CsAuBr3 perovskite (I4/mmm): theory against experiment

Band gap
- calculated, DFT-PBE: 0.77 eV
- calculated, DFT-r2SCAN: 0.71 eV
- calculated, HSE06@PBE: 1.16 eV
- calculated, DFT-PBEsol: 0.00 eV
- calculated, PBE+D3(BJ): 0.66 eV
- calculated, revTPSS: 0.77 eV
- calculated, PBE0: 2.21 eV
- lab: 1.6 eV (optical gap, distorted perovskite, optical reflectivity)

Lattice constant a
- calculated, DFT-PBE: 7.935 Å
- lab: 7.787 Å (tetragonal distorted perovskite, single crystal, 298 K, single-crystal X-ray diffraction)
- lab: 7.759 Å (tetragonal distorted perovskite, powder X-ray diffraction)

Lattice constant c
- calculated, DFT-PBE: 11.81 Å
- lab: 11.308 Å (tetragonal distorted perovskite, powder X-ray diffraction)